Simulation summary

| Formula | Space group | Case | Functional | Remark | Result | expt. |
|---|---|---|---|---|---|---|
| (110) anatase TiO2 surface | - | 6.7 Å thin film | DFT (r2SCAN) | - | ionization energy 6.84 eV | TiO2 (anatase, I41/amd): ionisation energy = 7.3 eV (valence band maximum relative to vacuum) |
| PbSrCl4 | - | (11-20)-cut slab, parent-cubic {110} orientation, thickness of about 8 Å, with replacement of the outermost lead by mercury | DFT-LDA | - | ionization energy 6.46 eV | - |
| SnTi3Se8 | P-3m1 | - | DFT-LDA | - | density of states within about 0.4 eV of the Fermi level 0.381 states/eV per atom | - |
| Ca4SiGe | P4/mmm | Bi substituting for Ge, 1 in 4 | DFT (PBEsol) | - | substitution energy -0.58 eV | - |
| MoTe4Br | - | neutral Te vacancy (site 1 of 4) in a sheet, 36-atom cell | DFT (PBE) | - | ionization energy 4.92 eV | - |
| (100) SnSi2Ge3 surface | I-4m2 | H-capped slab of thickness 8.2 Å | HSEsol | - | ionization energy 4.83 eV | - |
| (11-20) ZnHgTe2 surface | P3m1 | 6.8 Å thin film | DFT (PBE) | - | mean distance to the nearest neighbour 2.680 Å; distance between the film's outermost nuclei 5.045 Å; shortest distance between two atoms 2.613 Å | - |
| SnSi3CGe3 | Amm2 | - | MACE-MPA-0 (machine-learned potential) | - | volume 20.1 Å³ per atom | - |
| ZrSe2 | - | two-dimensional structure | DFT (PBEsol) | - | electron affinity 5.26 eV | - |
| D022 Al3Nb | I4/mmm | - | DFT (r2SCAN) | - | volume 15.8 Å³ per atom | - |
| SnBaPCl | - | two-dimensional structure | DFT (PBE) | doubtful | electron affinity 3.67 eV | - |
| body-centered cubic W | - | - | DFT-LDA | - | bulk modulus 336 GPa | bulk modulus = 323 GPa (bcc) |
| willemite-II Si3N4 | - | C_N center, with 12.5% carbon | PBE0 | doubtful | net spin moment of the cell 0.333 μB; largest spin moment on one atom 0.138 μB | - |
| Nb2RuVO8 | Immm | - | PBEsol+U | doubtful: it includes the strain energy of another functional's geometry | energy of mixing from RuNbO4 and VNbO4 in the Cmmm structure -12.50 meV/atom | - |
| RbAsF6 | R-3 | - | DFT (r2SCAN) | - | lattice constant a 7.462 Å; lattice constant c 7.483 Å | a = 7.497 Å (single crystal, single-crystal X-ray diffraction) |
| (010) Zn2BeS2Se surface | Imm2 | 22.2 Å thin film | revPBE+D3(BJ) | - | ionization energy 5.70 eV | - |